First-principles data

formula, space group, case, theory, remark, mean atomic volume [Å³ per atom], observed
Ag7AsS6, "P213, no. 198", -, LAK, -, 22.6, volume 20.52 Å³/atom (diffraction)
wurtzite CdSe, "P63mc, no. 186", geometry: r2SCAN-rVV10, AFQMC, "in a supercell of 12 atoms, carried to the infinite crystal by the RPA", 28.1, volume 28.05 Å³/atom (diffraction)
Co2MnGe, Fm-3m, -, PBE+D3, -, 11.4, -
CuSO4·5H2O, "P-1, no. 2", -, r2SCAN+D4, -, 8.3, "volume 8.54 Å³/atom (100 K, diffraction)"
H-form P4O10, -, -, SCAN, -, 15.2, volume 14.48 Å³/atom (diffraction)
Hg3AsS4Cl, "P63mc, no. 186", -, r2SCAN-L, -, 25.3, -
ThRh3, Pm-3m, -, vdW-DF3-opt2, -, 17.2, volume 17.73 Å³/atom (diffraction)
L12 YPt3, Pm-3m, -, HSE06+D3, -, 16.2, volume 16.93 Å³/atom (diffraction)